Within r²SCAN+U+rVV10, iron(III) chloride [Immm] is found to have a calculated E_g of 1.54 eV. sodium fluoborate [I-4] was studied in DD-r²SCANH, where its calculated E_g equals 15.06 eV. Ga2GeSe [I-42d] was studied in r2SCAN, where its formation energy from the elements equals -0.35 eV atom⁻¹. the sodium cadmium titanium sulfide Na2CdTiS4 [P2/c] was studied in r²SCAN+rVV10, where its magnetic moment per atom equals 0.00 μ_B/atom. Within LDA, Ag2PtCl6 [P-31m] is found to have a magnetic moment per atom of 0.00 μ_B/atom. Dion–Jacobson layered perovskite rubidium calcium tantalate was studied in PBE, where its formation energy from the elements equals -2.88 eV atom⁻¹. Within r²SCAN+U, the sodium copper iron oxide Na3Cu2FeO6 [C2/m] is found to have a formation energy from the elements of -1.39 eV atom⁻¹. Li2Mn(OH)6 [P-3] was studied in r²SCAN+rVV10, where its calculated E_g equals 3.20 eV. Within r2SCAN, spinel cadmium aluminum selenide is found to have an average volume per atom of 22.9 Å^3/atom. Measurements on CdAl2Se4 (I-4) find a volume of 25.20 Å³/atom (diffraction). Within r2SCAN, TcPt intermetallic [P-6m2] is found to have an average volume per atom of 14.6 Å^3/atom. CrF2 [I4/mmm] was studied in r2SCAN, where its maximum local moment m_max equals 2.88 μ_B, its J_s equals 0.07 T and its energy by which FM order is favored over the best competing order equals -233 meV per magnetic atom. Experimentally, CrF2 (P21/c) has an ordered moment of 3.96 μB (for Cr, 4.2 K). Within r²SCAN with independent particles and HSE06's gap, where absorption reaches 1 per μm, BiLu4O4Br [Imma] (gap: HSE06, wavelength: 589, thickness: 500) is found to have a photon energy at α = 1 × 10⁴ cm⁻¹ of 1.84 eV.